Computed values

[PET-MAD-S 1.6 (machine-learned potential)] cubic Ag3VSe4 in No. 217: formation energy from the elements = -0.26 eV/atom
[PBEsol] trigonal BaV2H2 in No. 164: formation energy from the elements = 0.40 eV/atom
[PBEsol] B2 NiGa in Pm-3m: formation energy from the elements = -0.42 eV/atom; vs measured: formation enthalpy = -91 kJ/mol (B2)
[r2SCAN+rVV10] trigonal ZrSiC2 in No. 156 (remark: doubtful: it includes the strain energy of another functional's geometry): formation energy from the elements = -0.13 eV/atom
[PBE+rVV10L] tetragonal ordered Nb0.5Ta0.5W in No. 123: formation energy from the elements = -0.07 eV/atom
[PBE] cubic SrRh2 in No. 227: formation energy from the elements = -0.24 eV/atom
[PBEsol] LiBaAs in P63/mmc: formation energy from the elements = -1.00 eV/atom
[SevenNet-l3i5 (machine-learned potential)] ZrVB2 in P4/mmm: formation energy from the elements = -0.10 eV/atom
[PBEsol] trigonal Ga2AlP3 in No. 156: formation energy from the elements = -0.46 eV/atom
[r2SCAN] NaAu2Sb in Fm-3m (remark: doubtful: it includes the strain energy of another functional's geometry): formation energy from the elements = -0.19 eV/atom
[PET-MAD-S 1.6 (machine-learned potential)] cubic La3ScN in No. 221: formation energy from the elements = -0.57 eV/atom
[LDA] LaI2 in Fm-3m: formation energy from the elements = -1.58 eV/atom
[PET-OMat-S (machine-learned potential)] hexagonal ZrMoC2 in No. 187: formation energy from the elements = -0.47 eV/atom
[PBEsol] tetragonal WMo2Pt in No. 123: formation energy from the elements = -0.08 eV/atom
[PET-OMat-S (machine-learned potential)] trigonal Hf2VCN2 in No. 156: formation energy from the elements = -1.33 eV/atom
[LDA] tetragonal HfZrBSi in No. 123: formation energy from the elements = -0.41 eV/atom
[PET-OMAD-S (machine-learned potential)] L12 AlCu3: formation energy from the elements = -0.19 eV/atom; vs measured: AlCu3 (phase not stated): formation enthalpy = -16.8 kcal/mol, or -0.182 eV/atom (298 K)
[r2SCAN] tetragonal YNi2Si2 in No. 139: formation energy from the elements = -0.88 eV/atom
[PET-OMAD-S+D3(BJ) (machine-learned potential)] InAl2N3 in P3m1: formation energy from the elements = -0.95 eV/atom
[SCAN] tetragonal HfH2 (remark: doubtful: it includes the strain energy of another functional's geometry): formation energy from the elements = -0.54 eV/atom; vs measured: formation enthalpy = -142 kJ/mol (H2 reaction calorimetry at 334 K)
[r2SCAN] CsCl-type MgAu: formation energy from the elements = -0.61 eV/atom
[revTPSS] cubic HfPtSi in No. 216: formation energy from the elements = -0.97 eV/atom
[AM05] CaNiCl3 in Pm-3m (remark: doubtful: it includes the strain energy of another functional's geometry): formation energy from the elements = -1.20 eV/atom
[MACE-MPA-0 (machine-learned potential)] cubic PtCu2Al in No. 225: formation energy from the elements = -0.35 eV/atom